{"compound": "IrFe6Ru2", "space_group": "Immm, orthorhombic", "method": "DFT-HSE06", "DOS within ~0.4 eV of EF [states/eV per atom]": 0.537, "spin polarization P close to the Fermi level [%]": -18.36, "largest atomic spin magnetic moment [Bohr magnetons]": 3.171}
{"compound": "NaNiO2 (100) surface", "space_group": "Pmmn, orthorhombic", "system": "4.2 Å thick layer", "method": "r2SCAN+rVV10", "E_vac − E_VBM [eV]": 4.28}
{"compound": "ordered MoSe1.5Te0.5", "space_group": "Imm2, orthorhombic", "system": "Bi_Mo defect (site 2 of 3), with 25% bismuth", "method": "r2SCAN+rVV10", "remark": "doubtful", "net μ_spin per cell [Bohr magnetons]": 0.906, "largest atomic spin magnetic moment [Bohr magnetons]": 0.701}
{"compound": "Hf12Al3Sn", "space_group": "P4/mmm, tetragonal", "system": "Sn_Al[0] defect (site 1 of 2), calculated in a cell of 32 atoms", "method": "DFT-r2SCAN", "DOS within ~0.4 eV of EF [states/eV per atom]": 0.831}
{"compound": "Fe5CoPt4", "space_group": "Pmmm, orthorhombic", "method": "DFT-PBEsol", "lattice parameter a [Å]": 2.667, "unit cell dimension b [Å]": 3.654, "lattice parameter c [Å]": 13.28, "mass density [g/cm3]": 14.35, "nearest-neighbor distance averaged over all atoms [Å]": 2.560, "closest atom–atom distance [Å]": 2.378}
{"compound": "LaAlOSe2", "space_group": "C2/m, monoclinic", "method": "DFT-PBEsol", "heat of formation [eV/atom]": -2.10}
{"compound": "NaCl-type SnSe", "experimental value": "volume 27.27 Å³/atom (diffraction)", "method": "DFT-PBEsol", "cell volume per atom [Å³ per atom]": 26.2}
{"compound": "Nb3VO10", "space_group": "P1", "method": "mBEEF", "theoretical band gap [eV]": 2.06}
{"compound": "TiGaAl", "space_group": "I41/amd", "method": "PET-OMat-S (machine-learned potential)", "bulk modulus B0 [GPa]": 103}
{"compound": "Mg3Ga2SnO8", "space_group": "Cm, monoclinic", "system": "Sn_i[0] defect, calculated in a cell of 28 atoms", "method": "DFT-HSE06", "theoretical largest energy gap near the Fermi level [eV]": 1.581, "theoretical electronic gap between occupied and empty levels [eV]": 1.581}
{"compound": "WIr (110) surface", "space_group": "P4/mmm, tetragonal", "system": "11.7 Å thick layer", "method": "GAM", "DOS within ~0.2 eV of EF [states/eV per atom]": 0.746}
{"compound": "NbWGe2Si2", "space_group": "C2/m, monoclinic", "method": "SevenNet-l3i5 (machine-learned potential)", "lowest Γ-point phonon frequency excluding acoustic modes (imaginary reported as negative) [cm⁻¹]": 123.5}
{"compound": "MgBeSi2P4", "space_group": "I-4, tetragonal", "system": "Ga_Si defect (site 1 of 2), 1 of 10 replaced", "method": "MS2", "remark": "doubtful: the cells may be in different spin or electronic states, so their differences needn't come from the stated change", "theoretical largest energy gap near the Fermi level [eV]": 1.630}
{"compound": "TiNiAl2 (001) surface", "space_group": "Cmcm, orthorhombic", "system": "6.2 Å thick layer", "method": "DFT-HSE06", "remark": "doubtful: it includes the strain energy of another functional's geometry", "E_surf [J/m²]": 2.41}
{"compound": "Ta8Ir (110) surface", "space_group": "I4/mmm, tetragonal", "system": "20.5 Å thick layer", "method": "DFT-HSE06", "theoretical band gap [eV]": 0.00}
{"compound": "CsClF6", "space_group": "R-3m", "system": "(11-20) surface, 14.3 Å film", "method": "DFT-PBEsol", "E_surf [J/m²]": 0.09}
{"compound": "CaNb3O6", "space_group": "Immm, orthorhombic", "system": "Se_O defect (site 3 of 3), 1 of 24 replaced", "method": "mBEEF", "DOS within ~0.4 eV of EF [states/eV per atom]": 0.270}
{"compound": "Cu2GeS3", "space_group": "Imm2, orthorhombic", "system": "P_S defect (next to 3 Cu and 1 Ge), 1 of 15 replaced", "method": "MACE-MPA-0 (machine-learned potential)", "substitution energy E_sub [eV]": 0.66}
{"compound": "BaPbRu2O6", "space_group": "P3m1", "method": "DFT-PBEsol", "cell volume per atom [Å³ per atom]": 14.4}
{"compound": "211 MAX phase Ti2AlC", "system": "Nb_Ti defect, 1 of 16 replaced", "method": "DFT-r2SCAN", "DOS within ~0.4 eV of EF [states/eV per atom]": 0.368}
{"compound": "β-BeO", "system": "Pt_Be defect, 1 of 32 replaced", "method": "DFT-PBEsol", "net μ_spin per cell [Bohr magnetons]": 2, "largest atomic spin magnetic moment [Bohr magnetons]": 0.994}
{"compound": "Ti5AuIn4", "space_group": "P4/mmm, tetragonal", "method": "DFT-PBEsol", "bulk modulus B0 [GPa]": 117}
{"compound": "In2NP", "space_group": "P3m1, trigonal", "system": "C_N defect (site 2 of 4), 1 of 12 replaced", "method": "r2SCAN+rVV10", "remark": "doubtful", "net μ_spin per cell [Bohr magnetons]": 0.183, "largest atomic spin magnetic moment [Bohr magnetons]": 0.034}
{"compound": "CuAg3Cd2Ge2S4Se4", "space_group": "C2, monoclinic", "method": "DFT-HSE06", "mass density [g/cm3]": 5.189, "nearest-neighbor distance averaged over all atoms [Å]": 2.378, "lattice parameter a [Å]": 8.220, "unit cell dimension b [Å]": 11.62, "lattice parameter c [Å]": 8.054, "cell angle beta (conventional cell) [degrees]": 90.28}